r²SCAN predicts that hexagonal titanium beryllium phosphide (TiBeP) [P63/mmc] has a net magnetic moment μ of 0.00 Bohr magnetons per atom.
HSE06 gives hexagonal Al3BO6 [P63/m] a theoretical lowest direct bandgap of 6.70 eV, a D_calc of 3.46 g/cm3 and a decomposition energy (negative if stable) of 58 meV atom⁻¹.
r²SCAN gives tetragonal barium manganese germanide (BaMn2Ge2) [I4/mmm] a net magnetic moment μ of 0.00 Bohr magnetons per atom.
r2SCAN+U predicts that orthorhombic zinc iron oxide (ZnFeO2) [Fdd2] has a maximum local moment m_max of 3.29 μ_B, a μ_0M_s of 0.00 T and an energy gain of the FM state over the most stable alternative spin configuration of -69 meV per magnetic atom.
r²SCAN gives hexagonal La-Rh compound LaRh5 [P6/mmm] a mean atomic volume of 17.3 Å3/atom.
r2SCAN+rVV10 predicts that antiperovskite potassium auride oxide has an E_f of -0.81 eV atom⁻¹.
r2SCAN+rVV10 gives orthorhombic barium gold iodide (BaAuI) [Pnma] a D_calc of 7.29 g/cm3, a decomposition energy (negative if stable) of 114 meV atom⁻¹ and an E_coh of 3.82 eV atom⁻¹.
Experiment gives LaNbO4 (monoclinic, C2/c) a density of 5.906 g/cm³ (powder, X-ray density, XRD unit cell). r2SCAN+rVV10 gives tetragonal lanthanum niobate [I41/amd] a D_calc of 5.00 g/cm3, a decomposition energy (negative if stable) of 101 meV atom⁻¹ and an E_coh of 7.10 eV atom⁻¹.
r2SCAN+rVV10 gives orthorhombic CuInLa2S2Se3 [Cmc21] a mean atomic volume of 22.9 Å3/atom.
r2SCAN+U predicts that triclinic B2CrHfO6 [P-1] has a mean atomic volume of 10.3 Å3/atom.
r2SCAN+rVV10 predicts that triclinic InP2Se6Tl [P-1] has a net magnetic moment μ of 0.00 Bohr magnetons per atom.
r2SCAN+U predicts that NaLaFeNbO6 [P21] has an E_f of -2.84 eV atom⁻¹.
HSE06+D3 gives orthorhombic bismuth zinc titanate [Amm2] a theoretical lowest direct bandgap of 4.06 eV, a D_calc of 7.97 g/cm3 and a decomposition energy (negative if stable) of 64 meV atom⁻¹.
r2SCAN+U+rVV10 predicts that orthorhombic NaMnPO4·H2O [Pmn21] has a mean atomic volume of 10.4 Å3/atom.
HSE06 gives rhombohedral lithium fluorosilicate [R3] a net magnetic moment μ of 0.00 Bohr magnetons per atom.
r²SCAN gives orthorhombic europium nickel copper arsenide (Eu2NiCuAs2) [Imm2] an E_f of -0.95 eV atom⁻¹.
HSE06 gives tetragonal sodium silver fluoride (NaAg5F4) [I4mm] an E_f of -1.08 eV atom⁻¹.
HSE06 predicts that monoclinic KLaS4Si [P21] has a theoretical lowest direct bandgap of 3.69 eV.
When BaYMn2O5 (P4/nmm) is measured, the volume is 13.08 Å³/atom (diffraction). r²SCAN predicts that tetragonal barium yttrium manganese oxide (BaYMn2O5) [P4/mmm] has a mean atomic volume of 12.8 Å3/atom.
PBE predicts that rhombohedral B2O2S [R3] has a mean atomic volume of 25.6 Å3/atom.
r²SCAN gives monoclinic IK5O6 [Cm] a decomposition energy (negative if stable) of -102 meV atom⁻¹.
r2SCAN+rVV10 gives monoclinic ClF2Ga [C2/m] a net magnetic moment μ of 0.00 Bohr magnetons per atom.
Experiment gives Fe(OH)3 (monoclinic) a density of 3.12 g/cm³ (298 K). Experiment gives Fe(OH)3 (phase not stated) a cohesive energy of 2639.8 kJ/mol (298.15 K, atomisation enthalpy at 298 K). r2SCAN+rVV10 gives monoclinic iron(III) hydroxide [Pm] a D_calc of 3.31 g/cm3, a decomposition energy (negative if stable) of 74 meV atom⁻¹ and an E_coh of 4.16 eV atom⁻¹.
PBE gives monoclinic europium oxysulfate [C2/c] a D_calc of 6.20 g/cm3, a decomposition energy (negative if stable) of -40 meV atom⁻¹, an E_coh of 5.18 eV atom⁻¹ and a DOS at the Fermi level of 1.03 per eV per atom.
r2SCAN+U gives monoclinic cobalt tetrafluoride [C2/c] a mean atomic volume of 12.0 Å3/atom.
r2SCAN+rVV10 predicts that InAsO4·H2O [P-1] has a net magnetic moment μ of 0.00 Bohr magnetons per atom.
r2SCAN+rVV10 gives Cs2Cu3Zn3Se6 [R32] a D_calc of 5.62 g/cm3, a decomposition energy (negative if stable) of 38 meV atom⁻¹, an E_coh of 3.27 eV atom⁻¹ and a DOS at the Fermi level of 0.43 per eV per atom.
When Mg(OH)2 (P-3m1) is measured, the volume is 8.15 Å³/atom (diffraction). vdW-DF-cx gives brucite magnesium dihydroxide [P-3m1] a mean atomic volume of 8.0 Å3/atom.
In the lab, CaMnGe (P4/nmm) shows a volume of 21.68 Å³/atom (diffraction). r²SCAN predicts that tetragonal calcium manganese germanide (CaMnGe) [P4/nmm] has a mean atomic volume of 21.4 Å3/atom.
PBE predicts that tetragonal lanthanum nickel nitride (La3Ni2N3) [I4/mmm] has a D_calc of 7.02 g/cm3, a decomposition energy (negative if stable) of -14 meV atom⁻¹, an E_coh of 5.74 eV atom⁻¹ and a DOS at the Fermi level of 0.45 per eV per atom.
HSE06 gives rhombohedral rubidium iodate [R3m] a net magnetic moment μ of 0.00 Bohr magnetons per atom.
r²SCAN predicts that Ti2VRu2PdSb3 [Imm2] (no spin) has a K_0 of 153 GPa.